Simulation summary

1. trigonal ordered In₀.₅Ga₀.₅P [P3m1], under uniaxial strain of +1% in the [0001] direction: DFT (r2SCAN) total energy per atom referenced to zero strain 1.082 meV per atom, stress along the uniaxial loading direction (positive for tension) 1.564 GPa
2. 2H-tungsten diselenide, under uniaxial strain of +1% in the [11̄00] direction: PBE+D3(BJ) hole effective mass (harmonic mean over directions) 0.811 m0, total energy per atom referenced to zero strain 1.127 meV per atom, stress along the uniaxial loading direction (positive for tension) 1.868 GPa; vs observed: WSe2 (single layer, P63/mmc): hole mass = 0.54 m_e (monolayer, film, ARPES)
3. cubic hafnium carbide (HfC) [Fm3̄m], same cell size and shape as TaC: PET-OMAD-S (machine-learned potential) (remark: without LO-TO splitting) maximum zone-center phonon frequency (no LO-TO splitting) 522 cm^-1
4. tetragonal ordered InP₀.₂As₀.₈ [I4̄m2]: DFT (r2SCAN) mean atomic volume 27.9 A^3/atom
5. hexagonal FePd₉ [P6̄m2]: PET-OMat-S (machine-learned potential) (remark: without LO-TO splitting) maximum zone-center phonon frequency (no LO-TO splitting) 262 cm^-1
6. B2 AgCd: MACE-MPA-0 (machine-learned potential) mean atomic volume 19.4 A^3/atom; vs observed: volume = 18.46 Å³/atom (diffraction)
7. orthorhombic KBiZr₂O₆ [Pmm2], at p = 5 GPa: HSE06@PBE calculated bandgap energy 4.94 eV
8. L12 Pt3Fe [Pm-3m]: DFT (PBE) (remark: not the ground state) bulk modulus 231 GPa
9. NbSeTe, two-dimensional (2D) nanosheet, biaxially strained in plane by +2%: DFT (PBEsol) WF 5.20 eV
10. hexagonal Ge₃C [P6₃mc]: GFN1-xTB (tight binding) (remark: without LO-TO splitting) maximum zone-center phonon frequency (no LO-TO splitting) 521 cm^-1
11. NaHgFeF6 [P321]: PBE+U formation energy per atom -2.45 eV per atom
12. rock-salt LuS [Fm-3m]: PBE+D3(BJ) elastic stiffness coefficient c44 22.13 GPa, isotropic Poisson ratio (VRH) 0.307, longitudinal wave velocity of the polycrystalline aggregate 4.442 km s⁻¹, transverse acoustic velocity vT in polycrystalline form 2.345 km s⁻¹, Debye temperature (elastic) 294.5 K
13. tetragonal ordered HgS₀.₅Se₀.₅ [P4̄m2]: Stillinger-Weber (force field) elastic stiffness coefficient c44 25.78 GPa, isotropic Poisson ratio (VRH) 0.340, longitudinal wave velocity of the polycrystalline aggregate 3.311 km s⁻¹, transverse acoustic velocity vT in polycrystalline form 1.631 km s⁻¹, Debye temperature (elastic) 182.6 K
14. GaAl3As4 [Cm], Cm order with 42% unlike pairs: DFT (LDA) calculated bandgap energy 1.23 eV; vs observed: Ga0.25Al0.75As (alloy, F-43m): band gap = 2.0 eV (300 K, indirect, Schottky barrier photoresponse)
15. orthorhombic HfZrNi₂Al₂ [Amm2]: DFT (PBEsol) formation energy per atom -0.66 eV per atom
16. orthorhombic VNbS₄ [Cmmm]: rSCAN calculated bandgap energy 0.00 eV